First-principles data

(010) Co1 Ge1 V1 surface (Pnma), film thickness 5.5 Å; CHGNet 0.3.0 (machine-learned potential); surface energy: 1.44 J/m²
(110) H1 Li1 Te1 surface (Pmc2_1), film thickness 7.4 Å; r²SCAN+D4; ionization potential: 5.34 eV
As1 C1 Nb1 Zr1 (P-3m1), neutral As vacancy, calculated in a cell of 32 atoms; r²SCAN; density of states within about 0.4 eV of the Fermi level: 0.296 states/eV per atom
TiMnSb (P4/nmm), (100) surface, 6.1 Å film; PBEsol+DMFT; computed band gap: 0.00 eV
(11-20) Pb1 S1 Se1 Sn1 surface (R3m), film thickness 8.4 Å; LDA (remark: doubtful: it includes the strain energy of another functional's geometry); surface energy: 0.50 J/m²
Mn4 Mo1 V5 (P4/mmm); HSE06; density of states within about 0.2 eV of the Fermi level: 0.387 states/eV per atom
UO2F2 (uranyl difluoride) (R-3m), atomically thin sheet, 4 ML; TASK; ionization potential: 9.19 eV
L12 Pt3Ag (Pm-3m); HSE06 (remark: doubtful); mean Fermi velocity: 4.971 10⁵ m/s
Ag1 Bi2 Sb1 Te4 (I4/mmm); HSE06; formation energy: -0.07 eV per atom
(110) ThSi2-type yttrium disilicide surface, film thickness 13.8 Å; PET-OMAD-S (machine-learned potential); surface energy: 0.87 J/m²
In1 La1 Te3 Zn1 (P2_1/m); AM05+U; computed band gap: 0.67 eV
stannite Cu2HgSnSe4, B substituting for Sn, site fraction 1/4; r²SCAN; lattice constant a: 5.769 Å; lattice constant c: 11.30 Å; mean distance from the doped site to its 4 nearest neighbours: 2.116 Å; change in volume per atom: -4.924 %
ZnWO4 (P2/c), Ag substituting for Zn, 1 in 4; PBEsol (remark: doubtful: the moment doesn't fit the electron count, so bands are partly filled on this k-mesh); computed widest gap near the Fermi level: 1.758 eV; computed gap between filled and empty levels: 0.000 eV
Co1 Nb1 Ru3 Ti3 (Amm2), neutral Co vacancy, 32-atom simulation cell, with respect to the elemental phases; PBEsol; formation energy: 1.44 eV
As2 Ga1 In5 Sb4 (Cm), Ti substituting for In (site 2 of 5), site fraction 1/15; SevenNet-0 (machine-learned potential); substitution energy: 0.11 eV
Bi2 In2 Sn1 (C2/m), Tl substituting for In (2-fold site), site fraction 1/12; optB88-vdW (remark: doubtful: it includes the strain energy of another functional's geometry); substitution energy: -0.02 eV
(11-20) ordered LaNiGe0.5Si0.5 surface (P-6m2), film thickness 6.1 Å; PBEsol; surface energy: 1.47 J/m²
Ca4 N1 Pd2 (I4/mmm), neutral N self-interstitial, calculated in a cell of 35 atoms; r²SCAN; density of states within about 0.4 eV of the Fermi level: 0.343 states/eV per atom
Ag2 S6 Sc2 Sn1 (C2/m); r²SCAN; formation energy: -1.18 eV per atom
N2 Sc1 Y1 (C2), neutral Sc vacancy (site 3 of 3), calculated in a cell of 36 atoms; HSE06 (remark: doubtful: the moment doesn't fit the electron count, so bands are partly filled on this k-mesh); computed widest gap near the Fermi level: 0.797 eV; computed gap between filled and empty levels: 0.000 eV; net spin moment of the cell: 2.25 μB; largest spin moment on one atom: 0.530 μB
Fe13 Ge3 (Pm-3m), Os substituting for Fe (site 2 of 4), site fraction 1/26; SCAN+rVV10; density of states within about 0.4 eV of the Fermi level: 0.730 states/eV per atom; spin polarisation near the Fermi level: -36.07 %; net spin moment of the cell: 63 μB; largest spin moment on one atom: 2.756 μB
Mg1 Sb1 Zr1 (I4/mmm); HSE12s+SOC; density of states within about 0.2 eV of the Fermi level: 0.459 states/eV per atom
Fe1 Nb1 Ta2 Zr2 (C2/m); HSE06 (remark: doubtful: it includes the strain energy of another functional's geometry); formation energy: 0.11 eV per atom
(10-11) Fe6 Ge6 Mg1 surface (P6/mmm), film thickness 7.5 Å; r²SCAN; net magnetic moment: 1.15 μB per atom
(010) Co3 Cu4 surface (Imm2), film thickness 8.9 Å; BLYP; net magnetic moment: 0.70 μB per atom
Rh2In2Sn (P4/mbm), (100) surface, 10.6 Å film; HISS+SOC; computed band gap: 0.00 eV
Co1 Cu1 In2 (P6/mmm); PBEsol; density of states within about 0.4 eV of the Fermi level: 0.710 states/eV per atom; spin polarisation near the Fermi level: -51.09 %; largest spin moment on one atom: 1.039 μB
MgZn2Se2Te (P3m1), neutral Te vacancy (next to 4 Zn), 48-atom cell, from the pure elements; PET-OMat-S (machine-learned potential); formation energy: 2.68 eV
Ir1 O4 Ti1, (110)-oriented film, ~9 Å slab cut parallel to the {100} planes of the tetragonal parent structure; PBEsol; work function: 6.56 eV
Si3 Y5 (P6_3/mcm), Pb substituting for Si, site fraction 1/12; r²SCAN; density of states within about 0.4 eV of the Fermi level: 0.563 states/eV per atom
Zr2TiGeO8 (P2), Bi substituting for Ge, 1 in 4; PBEsol; net spin moment of the cell: 1 μB; largest spin moment on one atom: 0.140 μB
CaAl2O4 (monocalcium aluminate) (P2_1/m); rigid-ion Morse (force field); volume: 10.2 Å³ per atom [measured: CaAl2O4 (P21/c): volume = 12.76 Å³/atom (diffraction)]